Calculated properties

With PBE+U, we obtain for GdPt4Ge12 [Im-3, #204] a volume of 19.5 Å³ per atom.
With LDA, we obtain for SnSiGe2 [P3m1, #156] (-1% (0001) biaxial strain) a volume of 23.4 Å³ per atom.
Calculations on Ca2ScNbO6 [P4/mmm, #123] with PW91 yield a calculated band gap of 1.36 eV.
Calculations on cubic ZrP (at p = 2.5 GPa) with PBEsol (remark: without LO-TO splitting) yield a top optical phonon of 344 cm⁻¹.
With PBE, we obtain for ScOCl [P4/nmm, #129] a mean electronic relative permittivity of 3.919, a long-wavelength refractive index (mean over directions) of 1.980 and a birefringence (extraordinary less ordinary index) of -0.360.
With PBEsol, we obtain for NaKHgTe2 [P-4m2, #115] a volume of 36.4 Å³ per atom.
As measured, Mn3Ge (D0_22, I4/mmm) has a saturation moment per atom of 0.23 μB (298 K, composition Mn3.4Ge). With MS2, we obtain for Mn3Ge [Pm-3m, #221] a net moment of 1.51 μB per atom.
Calculations on WMo3SeTe7 [P3m1] (+1.5% biaxial strain in the (0001) plane, other dimensions held) with PBE0@PBE yield a calculated smallest direct gap of 1.751 eV.
With SevenNet-0 (machine-learned potential), we obtain for Ga2PAs [Ima2] a volume of 22.2 Å³ per atom.
Calculations on ScInN2 [R-3m, #166] with optB88-vdW (remark: without LO-TO splitting) yield a top optical phonon of 572 cm⁻¹.
With SevenNet-0 (machine-learned potential), we obtain for LiBGeO4 [I-4, #82] (+1.2% (001) biaxial strain) an energy relative to the unstrained cell of 1.128 meV/atom and a mean in-plane stress, positive in tension of 1.443 GPa.
Calculations on MnHfSi [Cmcm, #63] with PBEsol yield a net moment of 0.39 μB per atom.
Calculations on cubic CsHgCl3 [Pm-3m] with PBE yield an energy of formation of -1.20 eV per atom.
With PBEsol, we obtain for a free-standing 2D crystal of Re2Se3S a calculated smallest direct gap of 1.395 eV.
With r²SCAN, we obtain for Pt6PbSb [P4/mmm] (+1.5% uniaxial strain along [110]) a density of states within about 0.2 eV of the Fermi level of 0.464 states/eV per atom, an energy relative to the unstrained cell of 1.017 meV/atom and a uniaxial stress, positive in tension of 0.919 GPa.
Calculations on LaScGa2O6 [I-42m, #121] with r²SCAN yield an energy of formation of -2.81 eV per atom.
With PBEsol, we obtain for a free-standing 2D crystal of ZrSnSe2S2 (remark: doubtful) a work function of 6.02 eV.
With PBE, we obtain for Ta2V2Ni2C [I-4m2, #119] an energy of formation of -0.38 eV per atom.
With PBE, we obtain for InScO3 [R-3c, #167] an energy of formation of -2.40 eV per atom.
Measurements on unstrained MgLa (Pm-3m) find a volume of 31.17 Å³/atom (diffraction). With PBE+D3(BJ), we obtain for B2 MgLa [Pm-3m, #221] (-2% (001) biaxial strain) a volume of 29.1 Å³ per atom.
With LDA, we obtain for Co2HfSi2 [I4/mmm] (+2.4% uniaxial strain along [001]) a calculated band gap of 0.00 eV.
Calculations on CaZnNI [R3m, #160] with PBE yield a volume of 19.8 Å³ per atom.
Calculations on NaSbSeTe [P3m1, #156] with AM05 yield an energy of formation of -0.38 eV per atom.
Calculations on ScGe3B3 [R3m, #160] with PET-OMat-S (machine-learned potential) yield a volume of 16.9 Å³ per atom.